{"compound": "Eu2RuH6", "space_group": "Fm-3m", "system": "(110) surface, 10.4 Å film", "method": "HSE", "largest spin moment on one atom [μB]": 6.858}
{"compound": "InP (indium phosphide)", "system": "Co_In defect, 1 out of 16", "method": "GGA-PBEsol", "largest spin moment on one atom [μB]": 1.276}
{"compound": "Rb3MnH5", "space_group": "#140", "method": "optB88-vdW", "remark": "not the ground state", "largest spin moment on one atom [μB]": 4.163}
{"compound": "BaNiF4 (barium nickel fluoride)", "space_group": "#36", "method": "GGA-PBEsol", "largest spin moment on one atom [μB]": 1.638, "lab value": "ordered moment = 1.96 μB (for Ni, 4.2 K, powder neutron diffraction)"}
{"compound": "FeNbO4", "space_group": "C2/m", "method": "GGA-PBEsol", "remark": "not the ground state", "largest spin moment on one atom [μB]": 3.825}
{"compound": "Cs2UBr6", "space_group": "Fm-3m", "system": "(111) surface, 6.4 Å film", "method": "GGA-PBEsol", "largest spin moment on one atom [μB]": 2.086}
{"compound": "CoO8Cl2", "space_group": "#148", "method": "HISS", "largest spin moment on one atom [μB]": 2.741}
{"compound": "Fe (iron)", "space_group": "#225", "method": "vdW-DF-C09", "remark": "doubtful", "largest spin moment on one atom [μB]": 0.195, "lab value": "Fe (γ, Fm-3m): ordered moment = 0.7 μB (for Fe, neutron diffraction)"}
{"compound": "ScMnRh6", "space_group": "#47", "method": "HSE", "largest spin moment on one atom [μB]": 4.252}
{"compound": "Rh4CoAl5", "space_group": "#123", "system": "(101)-oriented surface, film thickness 11.6 Å", "method": "MS-PBEl", "largest spin moment on one atom [μB]": 0.850}
{"compound": "MnPdO4", "space_group": "#12", "method": "rVV10", "remark": "not the ground state", "largest spin moment on one atom [μB]": 2.588}
{"compound": "Li4MoO5", "space_group": "#2", "system": "H_O defect (site 2 of 5), 1 out of 20", "method": "GGA-PBEsol", "remark": "doubtful: differences from other cells or methods may come from unequal k-meshes, smearings or other settings", "largest spin moment on one atom [μB]": 0.485}
{"compound": "Mn2SnS6", "space_group": "#12", "method": "HISS", "largest spin moment on one atom [μB]": 3.621}
{"compound": "Ni7Sn", "space_group": "Fm-3m", "method": "HSE", "largest spin moment on one atom [μB]": 1.168}
{"compound": "gadolinium aluminate perovskite", "space_group": "#62", "method": "MVS", "largest spin moment on one atom [μB]": 6.754, "lab value": "ordered moment = 6.1 μB (for Gd, below 0.83 of the Néel temperature, neutron diffraction)"}
{"compound": "Li3Ce2C4O12F", "space_group": "#194", "method": "HSE", "largest spin moment on one atom [μB]": 0.930}
{"compound": "PbMn2O6", "space_group": "#162", "system": "(11-20)-oriented surface, film thickness 9.8 Å", "method": "r²SCAN", "remark": "not the ground state", "largest spin moment on one atom [μB]": 2.534}
{"compound": "LiNd2O3H", "space_group": "#71", "method": "HISS", "largest spin moment on one atom [μB]": 2.889}
{"compound": "Rb2VMnF6", "space_group": "#225", "method": "r²SCAN", "largest spin moment on one atom [μB]": 4.593}
{"compound": "TlCuBiCl6", "space_group": "#5", "system": "(100)-oriented surface, film thickness 13.8 Å", "method": "r²SCAN+rVV10", "largest spin moment on one atom [μB]": 0.584}
{"compound": "CaMnF6", "space_group": "C2/m", "method": "HSEsol", "largest spin moment on one atom [μB]": 2.639}
{"compound": "Mo3VS3Se5", "space_group": "#156", "method": "HSE03", "largest spin moment on one atom [μB]": 1.185}
{"compound": "ZnVO3", "space_group": "#2", "system": "(001)-oriented surface, film thickness 10.0 Å", "method": "vdW-DF-C09", "largest spin moment on one atom [μB]": 0.978}
{"compound": "BaIrSbO6", "space_group": "#149", "system": "(11-20)-oriented surface, film thickness 10.6 Å", "method": "GGA-PBEsol", "largest spin moment on one atom [μB]": 0.580}
{"compound": "Cu5As2O10", "space_group": "#2", "method": "DFT-LDA", "largest spin moment on one atom [μB]": 0.000}
{"compound": "orthorhombic La2CoO4", "space_group": "Cmce", "system": "S substituting for O (6-fold site), 1 in 16", "method": "GGA-PBEsol", "largest spin moment on one atom [μB]": 1.483}
{"compound": "Cr2GaC", "space_group": "R-3m", "system": "(11-20) surface, 8.5 Å film", "method": "GGA-PBEsol", "remark": "doubtful: differences from other cells or methods may come from unequal k-meshes, smearings or other settings", "largest spin moment on one atom [μB]": 2.037}
{"compound": "ilmenite nickel titanate", "space_group": "#148", "system": "(11-20)-oriented surface, film thickness 7.5 Å", "method": "r²SCAN+rVV10", "remark": "not the ground state", "largest spin moment on one atom [μB]": 1.669}
{"compound": "Ca3CrN3", "space_group": "Cmcm", "method": "GGA-PBEsol", "remark": "doubtful: differences from other cells or methods may come from unequal k-meshes, smearings or other settings", "largest spin moment on one atom [μB]": 0.512}
{"compound": "CoPd", "space_group": "#187", "system": "(11-20)-oriented surface, film thickness 5.3 Å", "method": "HSE12s", "largest spin moment on one atom [μB]": 2.629}
{"compound": "CaMnCl6", "space_group": "#5", "method": "r²SCAN+rVV10", "largest spin moment on one atom [μB]": 2.993}
{"compound": "Ba2CrO3F", "space_group": "P4/nmm", "system": "(100) surface, 3.9 Å film", "method": "r²SCAN", "largest spin moment on one atom [μB]": 2.405}